{"formula": "intermetallic Ta₅W₄Ru", "case": "film with its surfaces parallel to the (110) planes, t ≈ 9 Å, outermost Ru atoms replaced with Cu", "xc": "DFT-PBEsol", "density of states within about 0.2 eV of the Fermi energy [states/eV per atom]": 0.791}
{"formula": "RhPtGe (rhodium platinum germanide)", "sg": "F4̄3m", "case": "(110) surface, thickness t = 6.1 Å", "xc": "DFT-PBEsol", "density of states within about 0.2 eV of the Fermi energy [states/eV per atom]": 0.832}
{"formula": "LaIrO₄ (lanthanum iridium oxide)", "sg": "P2₁/c", "case": "substitutional Rh on the Ir site (Rh_Ir), 1/4 substitution", "xc": "DFT-PBEsol", "density of states within about 0.4 eV of the Fermi energy [states/eV per atom]": 0.638, "spin polarization around the Fermi energy [%]": 1.00, "total spin magnetic moment of the cell [μ_B]": 1.748, "maximum spin magnetic moment on a single atom [μ_B]": 0.534}
{"formula": "intermetallic Y₂HfGa₂", "sg": "P4/mbm", "case": "(100) surface, thickness t = 10.9 Å", "xc": "HSE12s", "density of states within about 0.2 eV of the Fermi energy [states/eV per atom]": 0.831}
{"formula": "Au₂SiO₃", "sg": "Cc", "xc": "TM", "onset energy of strong light absorption (abs. coeff. 10/μm) [eV]": 2.791, "reflectance (589 nm) [%]": 20.59, "refractive index at 589 nm": 2.653, "k at 589 nm": 0.140, "refractive index at 193 nm": 1.868, "k at 193 nm": 1.075}
{"formula": "Sr₂InSbO₆", "sg": "C2/m", "xc": "DD-PBE0", "calculated widest DOS gap near the Fermi level EF [eV]": 4.273, "calculated energy gap between occupied and unoccupied states [eV]": 4.273, "measured": "Sr2InSbO6 (P21/c): band gap 4.2 eV (powder, diffuse reflectance)"}
{"formula": "Ta₅Ti₂C₇ (tantalum titanium carbide)", "sg": "R3̄m", "case": "substitutional Sc on the Ti site (Sc_Ti), 25% Sc doping", "xc": "r2SCAN+SOC", "density of states within about 0.4 eV of the Fermi energy [states/eV per atom]": 0.270}
{"formula": "LiH₃Se₂O₆", "sg": "Pc", "case": "neutral O-site vacancy (V_O) (site 4 of 6), supercell of 48 atoms", "xc": "r2SCAN0", "calculated widest DOS gap near the Fermi level EF [eV]": 6.633, "calculated energy gap between occupied and unoccupied states [eV]": 6.633, "measured": "undoped LiH3Se2O6 (Pc): optical gap 4.9 eV (single crystal, 298 K, approximate value, optical absorption edge)"}